Computed values

| formula | space group | case | lab value | method | remark | theoretical E_gap [eV] |
|---|---|---|---|---|---|---|
| hcp Re | P63/mmc | (11-20) surface, 6.9 Å film | bulk Re (P63/mmc): band gap = 0 eV (a metal, no gap) | DFT (LDA) | - | 0.00 |
| wurtzite zinc selenide (11-20) | - | thickness t = 6.0 Å | bulk ZnSe (wurtzite, P63mc): band gap = 2.8 eV (300 K, direct) | DFT (LDA) | - | 2.58 |
| TaSiC2 | - | slab cut parallel to the (11-20) plane, film thickness ~10 Å, plane indexed on the ordered lattice, Hf replacing the outermost Ta atoms | - | r2SCAN+SOC | - | 0.00 |
| 4H-SnS2 | P63mc | sheet, 2 layers | bulk SnS2 (4-layer polytype, P63mc): band gap = 2.22 eV (optical absorption) | PBEsol+D3(BJ) | - | 1.18 |
| Ga5P2As2Sb (100) | Imm2 | thickness t = 6.0 Å | - | DFT-PBE | - | 0.00 |
| LaNbO4 | I41/a | (001) surface, 8.8 Å film | bulk LaNbO4 (monoclinic fergusonite, C2/c): band gap = 4.35 eV (powder, UV-vis diffuse reflectance) | DFT-PBE | - | 3.92 |
| gallium telluride | R3m | - | GaTe (phase not stated): band gap = 1.65 eV (direct) | r2SCAN+D3(BJ) | - | 0.35 |
| Si9Ge3N16 | P1 | - | - | PW91 | - | 4.21 |
| InAlO3 | R3c | - | - | DFT-PBE | - | 2.31 |
| MgGeO3 | C2/m | - | MgGeO3 (Pbca): optical gap = 5.68 eV (polycrystal, 295 K, diffuse reflectance) | HSE06@PBE | - | 4.45 |
| Bi2SeSI2 | Pmc21 | - | - | GW (G₀W₀@PBE) | - | 2.34 |
| Bi4Sb2Te9 | C2/m | - | - | PBE+D3(BJ) | doubtful: the gap is so narrow that the bands may be crossed or inverted | 0.12 |
| Zn2STe (11-20) | P3m1 | thickness t = 6.1 Å | bulk ZnS0.5Te0.5 (alloy): band gap = 2.36 eV | DFT-HSE06 | - | 3.04 |
| PdAsBr | P212121 | - | - | DFT-PBE | - | 0.00 |
| lead selenide | Cmcm | nanosheet, 3-layer | bulk PbSe (phase not stated): band gap = 0.27 eV (300 K, at L point) | GLLB-SC | - | 1.90 |
| 3R-molybdenum diselenide | - | nanosheet, layer count 1 | MoSe2 (3-layer polytype, R3m): optical gap = 1.4 eV (nanostructure, 2 layers, 4 K, photoluminescence) | PBE0@PBE | - | 2.80 |
| cadmium metaarsenate (11-20) | P-31m | thickness t = 7.3 Å | - | DFT-PBEsol | - | 1.60 |
| spinel zinc indate | Fd-3m | - | - | PBE+D3(BJ) | - | 1.17 |
| Cd2ZnTe3 | Imm2 | - | - | DFT-PBEsol | - | 0.76 |
| NaLi3Cl4 | Pm-3m | - | - | DFT (LDA) | - | 6.10 |
| In2GaSb3 (100) | I-4m2 | thickness t = 4.5 Å | - | DFT-PBEsol | - | 0.72 |
| Pb2SSe (100) | P4/nmm | thickness t = 4.3 Å | bulk PbS0.5Se0.5 (alloy, Fm-3m): band gap = 0.33 eV (300 K) | HSE06@PBE | - | 2.24 |
| NiZrP2 (100) | P4/nmm | thickness t = 7.2 Å | - | DFT-PBE | - | 0.00 |
| In2Ga3P5 | R3m | (11-20) surface, 4.0 Å film | Ga0.6In0.4P (alloy, F-43m): optical gap = 1.85 eV (continuous film 3-3.5 nm thick on GaP(111), ion-implanted and annealed, light absorption edge extrapolation) | DFT-PBEsol | - | 1.77 |